Computed values

r²SCAN run on In2GaAl3N6 in P3m1 finished: ΔEf = -0.85 eV atom⁻¹
PET-OMat-S (machine-learned potential) run on orthorhombic Sc2IrCu in Immm, no. 71 finished: cell volume per atom = 17.0 Å³/atom
GGA-PBEsol run on rhombohedral GaAl6As7 in R3m, no. 160 finished: bulk modulus B = 72 GPa
PET-OMat-S (machine-learned potential) run on cubic HfZrMn4 in F-43m, no. 216, +1% axial strain in the [110] direction finished: E(ε) − E(0) = 0.362 meV per atom, tension-positive uniaxial stress = 0.847 GPa
HSE run on orthorhombic CaTe in Pmmn, no. 59 finished: computed energy gap = 3.58 eV; vs measured: CaTe (Fm-3m): optical gap 4.1 eV
PET-OMat-S (machine-learned potential) run on rhombohedral Sc4Al3N7 in R3m, no. 160 finished: c44 = 137.5 GPa, Poisson's ratio (Voigt–Reuss–Hill average) = 0.222, polycrystalline longitudinal sound velocity = 9.886 km s⁻¹, aggregate shear-wave velocity VS = 5.912 km s⁻¹, elastic Debye temperature θD = 897.9 K
SevenNet-0 (machine-learned potential) run on CdCuOS in P4/nmm finished: cell volume per atom = 15.9 Å³/atom
MS1 run on NbRu2Al in Fm-3m, +1% uniaxial strain along [111] finished: mean density of states in a window of roughly ±0.2 eV centred on EF = 0.039 states/eV per atom, E(ε) − E(0) = 1.454 meV per atom, tension-positive uniaxial stress = 3.389 GPa